First-principles data

1. GdH₆Rh in R3̄m: HSE06 formation energy -0.50 eV atom⁻¹
2. Cd₃HgTe₄ in P4̄m2: LDA cell volume per atom 33.1 Å³/atom
3. AlPS₄ in I4̄: PBEsol on HSE06 bands with spin–orbit coupling electron mobility (directional average, 300 K) 37.73 cm²/(V s), basal-plane electron mobility at 300 K 30.63 cm²/(V s), μe along c at 300 K 51.95 cm²/(V s), average in-plane electron mobility at 300 K (strain plane) 30.63 cm²/(V s), electron drift mobility at 300 K, perpendicular to the strain plane 51.95 cm²/(V s), direction-averaged hole drift mobility at 300 K 16.14 cm²/(V s)
4. Al₄AsP₃ in R3m, at a pressure of 2 GPa: PBEsol (remark: without LO-TO splitting) top zone-centre optical mode 465 cm-1
5. BaTiP2S8 in P-3, +4.5% biaxial strain in the (0001) plane, other dimensions held: PBEsol wavenumber of the lowest-lying optical phonon at the Brillouin zone centre (negative if imaginary) 37.17 cm-1
6. MoS₄Te in P2/m, +3% (100) biaxial strain, out-of-plane dimension fixed: HSEsol maximum site-projected spin moment 1.882 Bohr magnetons
7. BrCl₅Cs₂Li₄ in I4̄2m: LDA electron band mass 0.64 m0
8. MoS₃SeW in P3m1, uniaxial strain ε = +3.6% along [0001]: rev-vdW-DF2 strain energy Es 2.465 meV/atom, uniaxial stress σ (positive in tension) 1.293 GPa
9. LaO₂ScSe₂ in Aea2: MACE-MPA-0 (machine-learned potential) highest zone-center phonon frequency of the computed cell 507.8 cm-1
10. Hf₄O in Pm3̄m: HSE06 wavenumber of the lowest-lying optical phonon at the Brillouin zone centre (negative if imaginary) 97.43 cm-1
11. PtW in P1̄: HSE06 computed band gap 0.00 eV
12. r-BN in R3m, uniaxial strain ε = +2% along [112̄0]: rev-vdW-DF2 (remark: without LO-TO splitting) top zone-centre optical mode 1316 cm-1; vs measured: unstrained BN (rhombohedral, ABC stacking, R3m): highest zone-centre phonon 1366 cm⁻¹ (powder, Raman spectroscopy)
13. PtSe6Br2 in P-1: SG4 computed Eg^dir 0.995 eV
14. CuMgZn₂ in Cmmm: MACE-MPA-0 (machine-learned potential) shear modulus (VRH average) 31.01 GPa, VRH-averaged elastic modulus E 80.86 GPa, Poisson's ratio (Voigt–Reuss–Hill average) 0.304, longitudinal sound speed in the polycrystalline material 4.261 km/s, vt (polycrystal) 2.262 km/s, ΘD (elastic) 305.4 K
15. Ca₄S₃Se₂Sr₂Te in C2: r²SCAN cell volume per atom 27.2 Å³/atom
16. BiBrSr₂ in R3̄m: HISS computed band gap 1.33 eV
17. Au₂In₂S₃Se in C2: rev-vdW-DF2 electron band mass 0.44 m0
18. Mn3HgS3Te in Pmm2, on the lattice of Mg3HgS3Te: HSE06 computed band gap 1.14 eV
19. CuP₂Te₂Tl₃ in P4̄m2: PBEsol bulk modulus B0 50 GPa
20. LuWO4 in P2/c, at 20 GPa: r²SCAN cell volume per atom 10.7 Å³/atom
21. SSbYZn in R3̄m: HSE06+D3(BJ) cell volume per atom 23.4 Å³/atom
22. Hf₄InRh in P4/mmm, (001) in-plane biaxial strain of -1.2%: PBEsol cell volume per atom 19.8 Å³/atom
23. Sr2PdPtPb6 in Amm2: PBEsol (remark: without LO-TO splitting) top zone-centre optical mode 168 cm-1
24. Be3Zn2Se5 in R3m: r²SCAN directionally averaged hole effective mass (harmonic mean) 0.432 m0